{"compound": "Cu3Au-type TiPt3", "method": "HISS+SOC", "average volume per atom [A^3/atom]": 14.8, "lab value": "volume = 14.80 Å³/atom (diffraction)"}
{"compound": "LaZnGe", "space_group": "P4/nmm, tetragonal", "method": "PBEsol", "average volume per atom [A^3/atom]": 23.1}
{"compound": "MgPbSn2S3Se", "space_group": "Pm, monoclinic", "method": "PBEsol", "average volume per atom [A^3/atom]": 23.8}
{"compound": "BaAg2SiS4", "space_group": "I222, orthorhombic", "method": "HSE06", "remark": "doubtful", "average volume per atom [A^3/atom]": 23.3}
{"compound": "Cd2HgZnSe4", "space_group": "I-4, tetragonal", "method": "LDA", "average volume per atom [A^3/atom]": 26.0}
{"compound": "VPd", "space_group": "P2/m, monoclinic", "method": "HSE06", "average volume per atom [A^3/atom]": 13.7}
{"compound": "SrNi2Si2N", "space_group": "I4/mmm, tetragonal", "system": "+2% uniaxial strain parallel to [100]", "method": "MACE-MPA-0 (machine-learned potential)", "average volume per atom [A^3/atom]": 15.1}
{"compound": "BaSrCaSiCl2", "space_group": "Imm2, orthorhombic", "method": "PBEsol", "remark": "doubtful: it relaxed to a cell whose proportions differ from the given one's by over 8%", "average volume per atom [A^3/atom]": 30.6}